Compound  Space group  Case  Method  Remark  Volume per atom [Å^3/atom]  measured
TaMoIr2Co4  Cmmm  uniaxial strain ε = +0.75% along [001]  PET-OMat-S (machine-learned potential)  -  12.9  -
YIn2As3  I4/mmm  -  r²SCAN  -  23.8  -
Hf4Ta4MnFe7  P-43m  -  SevenNet-l3i5 (machine-learned potential)  -  14.8  -
Zn3SeTe2  C222  -  PET-OMAD-S (machine-learned potential)  -  23.5  -
ThSe2  P4/nmm  -  PET-OMat-S (machine-learned potential)  -  26.4  ThSe2 (Pnma): volume 25.41 Å³/atom (diffraction)
Y3ScPt4Ag4  Cm  uniaxial strain ε = +1.2% along [100]  PET-MAD-S 1.6 (machine-learned potential)  -  19.8  -
ordered PbMg0.5Zn0.5Se2  Pm  -  PBEsol  -  29.8  -
Zr3S5Se  P3m1  -  rev-vdW-DF2  -  22.6  -
Ga4N3P  R3m  -  r²SCAN+rVV10  -  13.3  -
HfSnPt2S8  C2/c  -  r²SCAN  -  21.7  -
CTe2  Pa-3  -  SCAN+rVV10  -  34.9  -
Y2RePt3Si4  P-4m2  -  HSE06  -  17.0  -
pyrite-type PbO2  Pa-3  uniaxial strain ε = +2% along [111]  r²SCAN  -  13.1  unstrained PbO2 (P42/mnm): volume 13.88 Å³/atom (diffraction)
NaLaTl2I6  R3  -  optPBE-vdW  -  46.1  -
OsAsSe  P21/c  -  PBEsol  -  17.5  -
YRh6Ge4  P-6m2  -  PBEsol  -  15.2  -
PtCuGaIn  F-43m  -  HSE06  -  16.0  -
KSnAs  P63mc  -  r²SCAN  -  31.7  volume 31.21 Å³/atom (diffraction)
Cs2NiRhS4  P2/c  uniaxial strain ε = -1% along [010]  PBEsol  -  21.1  -
BaSnS3  Cmcm  -  r²SCAN  -  24.8  -
CCl2Se4  Pna21  -  PET-OMat-S+D3(BJ) (machine-learned potential)  -  24.9  -
ZrNbSi2Bi2  P4mm  -  r²SCAN  -  20.6  -
ordered ZrPtSe3.5Te0.5  P3m1  -  rev-vdW-DF2  -  23.7  -
LiGaSe2  P-4m2  -  SevenNet-0 (machine-learned potential)  -  24.0  LiGaSe2 (Pna21): volume 22.98 Å³/atom (diffraction)
Sr2Cu2O5  Pbam  -3% uniaxial strain along [001]  PBEsol  -  12.0  -
BeHg3Se2Te2  Pmm2  -  SG4  -  28.2  -
HfNbCS  P63mc  -  PBEsol  -  13.9  -
Fe6Ga2N  P4/mmm  +0.8% biaxial strain parallel to (001)  r²SCAN  doubtful  11.8  -
BaRuN3  Pmc21  -  PBEsol  -  17.5  -
ordered In0.8Ga0.2N  I-4  +2.4% biaxial strain parallel to (001)  r²SCAN  -  14.9  -
CoIr3  Pm-3m  +2.4% biaxial strain parallel to (001)  vdW-DF-C09  -  13.6  -
SrI2  P63/mmc  -  PBEsol  -  36.4  SrI2 (Pbca): volume 41.45 Å³/atom (diffraction)